Simulation summary

tetragonal O8STe3Y8 [P4/mmm, #123], at 8 GPa | PBE0@PBE | theoretical minimum direct energy gap: 3.509 eV
PtSe4Sn, 2D form, +1% biaxial strain in its plane | HSE06@PBE | theoretical minimum direct energy gap: 1.885 eV
trigonal Cd2F6Zn [P-3m1, #164] | GW (G0W0@PBEsol) | theoretical minimum direct energy gap: 6.147 eV
rhombohedral AlGaO3 [R3c, #161], -1% uniaxial strain along [0001] | HSE06@PBE | theoretical minimum direct energy gap: 5.413 eV [measured: AlGaO3 (alloy, R-3c): band gap = 6.45 eV (film, XPS energy-loss onset)]
trigonal MgSe4Zn3 [P3m1, #156] | PBEsol+D3(BJ) | theoretical minimum direct energy gap: 1.662 eV
thortveitite-type As2Cd2O7, -1.2% uniaxial strain along [001] | PBEsol | theoretical minimum direct energy gap: 2.017 eV
tetragonal O3PbTi | GW (G0W0@PBEsol) | theoretical minimum direct energy gap: 4.614 eV
hexagonal-diamond Ge | B3LYP | theoretical minimum direct energy gap: 0.858 eV
orthorhombic Ba2O6ScTa [Pmm2, #25], -3% biaxial strain in the (010) plane, other dimensions held | B3LYP | theoretical minimum direct energy gap: 2.776 eV [measured: unstrained Ba2O6ScTa (Fm-3m): band gap = 4.66 eV (powder, diffuse reflectance)]
AlBN2 [R3m], -1% biaxial strain in the (0001) plane | PBE0@PBE | theoretical minimum direct energy gap: 5.986 eV
Janus SSeSn, -0.75% biaxial strain in the (0001) plane | MS2 | theoretical minimum direct energy gap: 1.767 eV
rhombohedral As2Ga7P5 [R3m, #160], +3% biaxial strain in the (10-10) plane | HSE06 | theoretical minimum direct energy gap: 1.311 eV
tetragonal BaO6SrTi2 [P4/mmm, #123], at 12 GPa | LDA | theoretical minimum direct energy gap: 2.020 eV [measured: BaO6SrTi2 (alloy, Pm-3m): smallest direct gap = 3.96 eV (film, optical transmittance)]
Br2Hg, 2D form | HSE06@PBE | theoretical minimum direct energy gap: 3.280 eV
bixbyite Ga2O3 | HSEsol | theoretical minimum direct energy gap: 4.266 eV [measured: Ga2O3 (β, C2/m): smallest direct gap = 4.9 eV (ARPES)]
15R-SZn, -2% biaxial strain in the (0001) plane | PBE | theoretical minimum direct energy gap: 2.069 eV [measured: unstrained SZn (sphalerite, F-43m): band gap = 3.6 eV (at Γ)]
orthorhombic Ge2N4Si [Imma, #74], +5.4% shear strain between [001] and [100] | LDA | theoretical minimum direct energy gap: 2.004 eV
orthorhombic MgN2Si [Pna2_1, #33], +2% uniaxial strain along [100] | HSE06@PBE | theoretical minimum direct energy gap: 5.673 eV [measured: MgN2Si (Pna21): smallest direct gap = 6.35 eV (film, optical transmittance)]
monoclinic O8Si2SnTi [C2, #5], on the lattice of SnSi2GeO8 | PBE0 | theoretical minimum direct energy gap: 6.174 eV
OZn | GW (G0W0@PBE) | theoretical minimum direct energy gap: 2.022 eV [measured: band gap = 3.35 eV (wurtzite, 300 K, direct)]
Y2InGa3N6 [P31m] | r2SCAN+rVV10 | theoretical minimum direct energy gap: 1.616 eV
rhombohedral F6LiNb [R-3, #148] | PW91 | theoretical minimum direct energy gap: 5.301 eV
TiS2, sheet, on the lattice of SnS2 | HSE06 | theoretical minimum direct energy gap: 1.502 eV
GaAl2Sb3 [P3m1] | PBE+SOC | theoretical minimum direct energy gap: 0.189 eV
rhombohedral AlLaO6Sc2 [R3, #146] | PBE0 | theoretical minimum direct energy gap: 6.745 eV
orthorhombic CsO [Immm, #71], +1% uniaxial strain along [001] | HSE06@PBE | theoretical minimum direct energy gap: 3.473 eV
hexagonal Hf3N8Si3 [P-6, #174], on the lattice of Ge3Si3N8 | PBE0 | theoretical minimum direct energy gap: 2.868 eV
Bi2WO6 [Cmce] | HSE06@PBE | theoretical minimum direct energy gap: 2.076 eV
tetragonal AsGa2P [P-4m2, #115] | HSE06@PBE | theoretical minimum direct energy gap: 1.968 eV [measured: GaP0.5As0.5 (alloy, F-43m): smallest direct gap = 2.04 eV (polycrystal, 1e+17 carriers per cm³, 300 K, electroreflectance)]
tetragonal Al2As3Ga [I-4m2, #119], +2% biaxial strain in the (001) plane, other dimensions held | HSE06@PBE | theoretical minimum direct energy gap: 1.435 eV
rhombohedral Li2NbO6Ta [R3, #146], -0.75% biaxial strain in the (0001) plane | HSE06@PBE | theoretical minimum direct energy gap: 6.031 eV
monoclinic O8Ti3Zr [Cm, #8], -2% biaxial strain in the (100) plane | GFN1-xTB (tight binding) | theoretical minimum direct energy gap: 2.127 eV